{"formula": "CNS2Y4", "sg": "P2/m", "case": "(001)-plane biaxial strain: +1.6%, cell clamped out of plane", "xc": "DFT-LDA", "calculated bandgap energy [eV]": 0.00}
{"formula": "BrInTe", "sg": "C2/m", "xc": "HSE06+D3(BJ)", "calculated bandgap energy [eV]": 1.57}
{"formula": "B4CoFeNi6", "sg": "Amm2", "xc": "optB88-vdW", "calculated bandgap energy [eV]": 0.00}
{"formula": "MoO6Pb3", "sg": "C2/m", "case": "lattice parameters set to Ca3MoO6 values", "xc": "HSE", "calculated bandgap energy [eV]": 0.75}
{"formula": "GeHf2", "sg": "I4/mcm", "case": "-1.5% axial strain in the [110] direction", "xc": "r2SCAN+D3(BJ)+SOC", "calculated bandgap energy [eV]": 0.00, "lab value": "unstrained GeHf2 (I4/mcm): band gap = 0 eV (metallic, no gap)"}
{"formula": "N2NbSc", "sg": "P-3m1", "xc": "DFT-LDA", "calculated bandgap energy [eV]": 0.00}
{"formula": "C8H18N2Te4", "sg": "C2/m", "case": "+0.75% (100) biaxial strain", "xc": "r2SCAN+D3(BJ)", "calculated bandgap energy [eV]": 0.90}
{"formula": "O4Sr3Zn", "sg": "Amm2", "case": "lattice parameters set to Ba3ZnO4 values", "xc": "vdW-DF3-opt2", "calculated bandgap energy [eV]": 1.50}